DFT results

Task: estimate the PBEsol result for CoAgAl2 in P4/mmm (spins alternating (001) planes).
Answer: lattice parameter along the a axis 2.863 angstrom, unit cell dimension c 6.673 angstrom, theoretical density 6.703 g/cm3 and average nearest-neighbour interatomic distance 2.544 angstrom

Q: What does PBEsol give for La2ScAlO6 in P4/mmm (at 7.5 GPa)?
A: The atomic volume is 11.5 Å3/atom.

Task: estimate the SevenNet-0 (machine-learned potential) result for InZnFeCr in P4mm.
Answer: heat of formation 0.21 eV/atom

Q: What does r²SCAN+rVV10 give for SnPbO2 in P4/nmm?
A: The polycrystalline shear modulus in the Voigt-Reuss-Hill approximation is 20.99 GPa, the Young's modulus (Voigt–Reuss–Hill average) is 53.45 GPa, the C11 is 90.44 GPa, the C12 is 83.48 GPa and the C13 is 18.52 GPa.

Task: estimate the GFN1-xTB (tight binding) result for hexagonal gallium nitride (under biaxial strain of +1.5% in the (0001) plane, other dimensions fixed).
Answer: strain energy E_s 4.198 meV/atom and average in-plane stress (tensile positive) 3.335 GPa

Task: estimate the PBEsol result for WMo2N3 in C2/m (+3% biaxial strain in the (001) plane).
Answer: lattice parameter along the a axis 15.17 angstrom, cell length b 2.913 angstrom, unit cell dimension c 5.580 angstrom, theoretical density 11.25 g/cm3, average nearest-neighbour interatomic distance 2.176 angstrom and shortest W nearest-neighbour distance 2.167 angstrom

Task: estimate the PBE result for PbTaCSn in P3m1.
Answer: electronic density of states near the Fermi level (within about 0.2 eV) 0.626 states/eV per atom

Task: estimate the PET-OMAD-S (machine-learned potential) result for MgHg2S2Se in P3m1.
Answer: C44 11.52 GPa

Q: What does r²SCAN give for WSi3C4 in P3m1?
A: The heat of formation is -0.01 eV/atom.

Task: estimate the PBEsol result for AlScN2 in P4/mmm (remark: without LO-TO splitting).
Answer: highest phonon wavenumber at q = 0 (without LO–TO splitting) 630 cm⁻¹

Task: estimate the LDA result for antimony trisulfide (Sb2S3) in R-3m.
Answer: bulk modulus K 57 GPa
When Sb2S3 (Pnma) is measured, the bulk modulus is 27.2 GPa (300 K, synchrotron powder XRD).

Q: What does LDA give for MoWN2 in P3m1 ((0001) plane strained biaxially by +1.5%)?
A: The atomic volume is 10.0 Å3/atom.

Task: estimate the PBE result for HgZnTe2 in P-4m2 ((001) plane strained biaxially by +1%) (remark: doubtful: the gap is so narrow that the bands may be crossed or inverted).
Answer: calculated minimum direct energy gap 0.136 eV

Task: estimate the PBE result for diindium pentatelluride (In2Te5) in I4/m.
Answer: direction-averaged hole mass m_h (harmonic mean) 0.300 mₑ

Q: What does PBEsol give for zinc-blende beryllium oxide?
A: The static k value is 7.0.
When BeO (wurtzite, P63mc) is measured, the static permittivity is 6.5 (293 K, at 1 MHz).

Q: What does MACE-MPA-0 (machine-learned potential) give for CdZn4S5 in I-4m2?
A: The wavenumber of the lowest-lying optical phonon at the Brillouin zone centre (negative if imaginary) is 50.68 cm⁻¹.

Q: What does revTPSS give for hexagonal close-packed ruthenium?
A: The electronic density of states near the Fermi level (within about 0.2 eV) is 0.776 states/eV per atom and the mean Fermi velocity ⟨v_F⟩ is 6.920 10⁵ m/s.

Task: estimate the PBE result for IGZO (InGaZnO4) in R3m.
Answer: atomic volume 12.3 Å3/atom

Task: estimate the PBEsol result for LaAgOS in P3m1 (at 1.5 GPa).
Answer: ΔV/V -1.694 %

Q: What does HSE06@PBE give for Y2Si3P4O3 in P-421m?
A: The calculated E_g is 2.01 eV.

Q: What does PBEsol give for WMg in Cmmm ((001) plane strained biaxially by +0.75%)?
A: The maximum distance from Mg to its first-shell neighbors is 3.369 angstrom and the relative change in the (001) interplanar spacing is -0.339 %.

Q: What does PBE+D3(BJ) give for selenium (Se) in Pbam?
A: The bulk modulus K is 57 GPa.
Measurements on Se (P3121) find a bulk modulus of 9.097 GPa.

Task: estimate the PBE result for TiHf2N3 in C2/m (C2/m atomic arrangement).
Answer: theoretical density 11.18 g/cm3, average nearest-neighbour interatomic distance 2.212 angstrom, lattice parameter along the a axis 5.463 angstrom, cell length b 9.476 angstrom, unit cell dimension c 5.443 angstrom and conventional-cell β 109.5 degrees

Task: estimate the PBE+D3(BJ) result for Ga2SeS in P-6m2 (P-6m2 ordering, 0% unlike pairs).
Answer: atomic volume 23.1 Å3/atom